Computed values

formula; symmetry; system; functional; remark; result; observed
WZ InP; -; -; PBE+D4; -; calculated minimum direct band gap 0.607 eV; InP (P63mc): band gap 1.42 eV (nanostructure, 300 K, photoluminescence)
Ga4PAs2Sb; R3m; -; PET-OMAD-S (machine-learned potential); -; mean atomic volume 23.4 Å^3/atom; -
Sc2AlSb3; P-6m2; -; PET-OMat-S (machine-learned potential); -; E_f -0.49 eV/atom; -
Ga2Al2N3As; Cm; +1.5% uniaxial strain along [001]; DFT-PBE; -; mean atomic volume 13.9 Å^3/atom; -
BaCaW2S6; P4/mmm; -; DFT (LDA); doubtful: it includes the strain energy of another functional's geometry; E_f -1.08 eV/atom; -
Mn2Co5Pt3; P3m1; -; PET-OMat-S (machine-learned potential); -; lowest Γ-point phonon frequency excluding acoustic modes (imaginary reported as negative) 16.20 cm-1; -
Fe3Ge; Pm-3m; -; PET-OMat-S (machine-learned potential); -; lowest Γ-point phonon frequency excluding acoustic modes (imaginary reported as negative) 174.2 cm-1; -
Ta2NbCN2; Pm; -; DFT-r2SCAN; -; D(E) averaged from about 0.2 eV below to about 0.2 eV above EF 0.210 states/eV per atom; -